DFT results

| Crystal | Symmetry | System | observed | Theory | Average volume per atom [A^3/atom] |
|---|---|---|---|---|---|
| OsBe4Si | P-6m2 | - | - | r2SCAN | 9.3 |
| Ga1 In1 S3 | P-3m1 | - | - | r2SCAN+rVV10 | 22.3 |
| tin disulfide | Pc | - | - | HSE06+D3 | 22.3 |
| Au1 Ni1 Sn2 | P63/mmc | - | - | r2SCAN | 19.9 |
| Cl1 F1 K1 | I4/mmm | - | - | HSE06 | 22.9 |
| LiCa2SiN3 | C2/m | - | - | r2SCAN | 12.5 |
| MoSi2-type Zr2Pd | - | - | volume = 19.87 Å³/atom (diffraction) | r2SCAN | 20.0 |
| Cs1 Ga1 I2 S1 | P-1 | - | - | r2SCAN | 43.1 |
| KOCN | Pnma | - | - | r2SCAN | 19.6 |
| Cl3 F1 Pb2 | P-4m2 | - | - | r2SCAN | 23.4 |
| Ge1 O4 W1 | P2/c | - | - | r2SCAN+D4 | 13.7 |
| ThPN | Cmcm | - | - | HSE06 | 18.4 |
| As1 Li1 Sn1 Te1 | Pmn21 | - | - | PBEsol | 28.8 |
| Be2 Cu1 Pt1 | Fm-3m | - | - | PBE | 10.8 |
| thallium gallium telluride | I4/mcm | - | volume = 30.48 Å³/atom (diffraction) | r2SCAN+rVV10 | 30.6 |
| F3 H3 K1 Mg2 Na1 | R-3m | - | - | r2SCAN+rVV10 | 12.0 |
| BaCaCl8 | P-1 | - | - | r2SCAN+rVV10 | 28.5 |
| potassium tetrafluoroargentate(III) | I4/mcm | - | volume = 16.46 Å³/atom (diffraction) | r2SCAN | 16.4 |
| Cs2I5Br | R3m | - | - | r2SCAN+rVV10 | 43.8 |
| Ge1 N2 Sr1 | I-42d | - | - | r2SCAN | 14.3 |
| DyCu2In | Fm-3m | - | volume = 17.91 Å³/atom (diffraction) | r2SCAN | 17.8 |
| Li2 O13 Si6 | Aem2 | - | - | r2SCAN+rVV10 | 12.5 |
| H1 Li1 O7 Sr1 Ta2 | Ama2 | - | - | r2SCAN | 12.0 |
| Cs2SnI4 | I4/mmm | - | - | r2SCAN+rVV10 | 50.8 |
| layered LiTiO2 | R-3m | - | - | PBEsol | 8.8 |
| Ag3 S2 Tl1 | C2/m | - | Ag3 S2 Tl1 (Pbcn): volume = 21.01 Å³/atom (diffraction) | r2SCAN | 22.3 |
| SrNpN3 | I4/mcm | no spin | - | r2SCAN | 14.9 |
| Bi1 O3 Rh1 | R3c | - | - | r2SCAN | 12.4 |
| P2 Se6 Sr2 | P21/c | - | volume = 26.68 Å³/atom (diffraction) | r2SCAN | 27.4 |
| zinc metavanadate | R3 | - | ZnV2O6 (C2): volume = 11.07 Å³/atom (diffraction) | r2SCAN | 10.8 |
| Ga1 O6 Sb1 Sr2 | Fm-3m | - | - | HSE06 | 12.2 |
| LiMnBi | P4/nmm | - | - | r2SCAN+rVV10 | 23.8 |